DFT results

compound & symmetry & system & theory & remark & room-temperature resistivity [μΩ-cm] & measured \\
\hline
Li3Cu & Pm-3m & - & PBEsol & - & 14 & - \\
B2 PdCu & Pm-3m & - & PBEsol & - & 4 & resistivity = 5.48 μΩ cm (polycrystal, 295 K, resistometry) \\
Ta & Im-3m & -0.5% biaxial strain in the (001) plane & r2SCAN & - & 14 & unstrained Ta (Im-3m): resistivity = 13.5 μΩ cm (298 K) \\
AlB2-type magnesium diboride & - & - & PBEsol & doubtful & 6 & resistivity = 9.6 μΩ cm (polycrystal, 300 K) \\
B2 ruthenium monoaluminide & - & uniaxially strained by -1.6% along [110] & PBEsol & - & 7 & unstrained RuAl (Pm-3m): resistivity = 14.3 μΩ cm (polycrystal, 300 K, van der Pauw) \\
TaNb & Pm-3m & - & PBEsol & - & 14 & Nb0.5Ta0.5 (alloy, Im-3m): resistivity = 16.66 μΩ cm (300 K, drawn wire) \\
cubic lutetium dihydride & - & +2.25% (001) biaxial strain, out-of-plane dimension fixed & PBEsol & - & 13 & unstrained LuH2 (cubic fluorite, Fm-3m): resistivity = 9.3 μΩ cm (295 K, four-probe resistivity) \\
Ni2Ga3 & P-3m1 & +2% biaxial strain in the (0001) plane & PBEsol & - & 8 & - \\
L12 PtCu3 & - & at 6 GPa & PBEsol & doubtful & 3 & PtCu3 (Pm-3m) at ambient pressure: resistivity = 2.7 μΩ cm (298 K, ordered, phonon part only) \\
rock-salt zirconium(III) nitride & Fm-3m & at 7.5 GPa & r2SCAN & - & 13 & ZrN (fcc, Fm-3m) at ambient pressure: resistivity = 21 μΩ cm \\
NbTiMo2 & Fm-3m & - & r2SCAN & - & 14 & - \\
D022 niobium trialuminide & - & at 5 GPa & r2SCAN & doubtful & 18 & - \\